1. MgZn2O3 (space group P3m1), Ni dopant on a Zn site (site 1 of 4), 1 of 12 replaced: DFT (PBEsol) lattice parameter along the a axis 3.257 Å, c 15.47 Å, avg. dopant–NN distance (4 neighbors) 1.946 Å, change in average atomic volume -0.183 %
2. ordered In0.5Ga0.5P(11-20) slab (space group P3m1), 4.0 Å thick film: r2SCAN+D3(BJ) calculated E_g^dir 2.250 eV; vs experiment: bulk In0.5Ga0.5P (alloy, F-43m): band gap 1.98 eV
3. RhCo, (100) film, ~8 Å thick ({0001} of the parent hexagonal lattice), outermost Co replaced by Ru: DFT (PBEsol) average nearest-neighbor distance ⟨d_NN⟩ 2.530 Å, thickness excluding van der Waals radii 6.378 Å, distance from a substituted site to the nearest host atom in the film 2.503 Å
4. Na4CuPdF8 (space group P-1): r2SCAN+rVV10 largest single-site spin moment (m_max) 0.761 μ_B
5. Au, (111) film, ~7 Å thick, outermost Au replaced by Ag: r2SCAN meta-GGA D(E) averaged from about 0.2 eV below to about 0.2 eV above E_F 0.297 states/eV per atom
6. ZnAl2O4 spinel (space group Fd-3m): PBEsol+D3 calculated largest energy gap near the Fermi level 3.995 eV, calculated energy gap between occupied and unoccupied states 3.995 eV
7. Sr2Zr2Ir4Ga (space group C2/m): DFT (PBE) lattice parameter along the a axis 10.99 Å, b-axis length 4.068 Å, c 8.975 Å, conventional unit cell angle β 109.1 deg
8. ordered Ga1.5Al0.5O3 (space group Cm), neutral O vacancy (site 5 of 6), 30-atom supercell, referenced to the pure elements: MACE-MPA-0 (machine-learned potential) defect formation enthalpy ΔH_f 4.68 eV
9. NbW3Te8 (space group Pm), V substituting for Nb, 1 in 4: PBE+D3(BJ) substitutional energy 0.41 eV
10. Lu2AlGaB8 (space group Amm2): r2SCAN+SOC D(E) averaged from about 0.4 eV below to about 0.4 eV above E_F 0.121 states/eV per atom
11. sphalerite-type CdSe: DFT-LDA atomic volume 27.0 Å^3/atom; vs experiment: CdSe (P63mc): volume 28.05 Å³/atom (diffraction)
12. ZrGeO4 (space group I41/a): TPSS calculated largest energy gap near the Fermi level 4.160 eV, calculated energy gap between occupied and unoccupied states 4.160 eV
13. CoPtGeSi(0 0 1) slab (space group P21), 16.5 Å thick film: DFT (PBEsol) average nearest-neighbor distance ⟨d_NN⟩ 2.357 Å, slab thickness between the outermost nuclei 14.56 Å, shortest interatomic contact 2.291 Å
14. SnGeTiSiO8 (space group Imm2), P substituting for O (next to 1 Ge, 1 Si and 1 Ti), 1 in 24: RPBE total magnetization of the cell 1 μ_B, largest single-site spin moment (m_max) 0.717 μ_B
15. LiPS3 (space group C2/m), neutral P-on-Li antisite, 30-site supercell: HSE06@PBE calculated largest energy gap near the Fermi level 1.657 eV, calculated energy gap between occupied and unoccupied states 1.657 eV
16. ordered PbGe0.5Si2.5 (space group Cmm2): DFT (PBE) D(E) averaged from about 0.4 eV below to about 0.4 eV above E_F 0.112 states/eV per atom